1. Al3CoY3Si2 (P-62m): SevenNet-0 (machine-learned potential) volume 19.1 Å³/atom
2. Sn3CuAu4 (Pmm2): DFT (LDA) (remark: doubtful: it relaxed to a cell whose proportions differ from the given one's by over 8%) E_f 0.03 eV atom⁻¹
3. SiBr4 (I-42m): DD-RSH-CAM calculated smallest direct gap 7.873 eV
4. ordered PbSe0.5Te0.5 (Pmm2): hybrid DFT (HSE06) calculated smallest direct gap 0.868 eV [lab value: PbSe0.5Te0.5 (alloy, Fm-3m): band gap = 0.3 eV (300 K, optical gap)]
5. BiNO2F6 (Cmmm): HSE06+D3 (remark: doubtful: two programs disagree under rVV10) a-axis lattice constant 6.972 angstrom
6. ordered WSi0.5Ge0.5 (Cmmm): PET-OMat-S (machine-learned potential) bulk modulus B 197 GPa
7. SnCeMg (I4/mmm): hybrid DFT (HSE06) (remark: doubtful) volume 28.1 Å³/atom
8. Al2In3P4N (R3m): DFT (r2SCAN) volume 21.4 Å³/atom
9. RhRuP (F-43m): DFT-PBEsol E_f -0.58 eV atom⁻¹
10. In2TlAl2Sb5 (Imm2): DFT-PBEsol E_f -0.03 eV atom⁻¹
11. Pb4MgS5 (R-3m): DFT (r2SCAN) effective mass of electrons 0.28 m₀
12. TaPtCu (P-6m2): EAM (force field) elastic tensor component C44 21.90 GPa, Hill-averaged Poisson ratio 0.392, polycrystalline longitudinal sound velocity 3.567 km s⁻¹, polycrystalline transverse sound velocity 1.502 km s⁻¹, Debye temperature (elastic) 205.1 K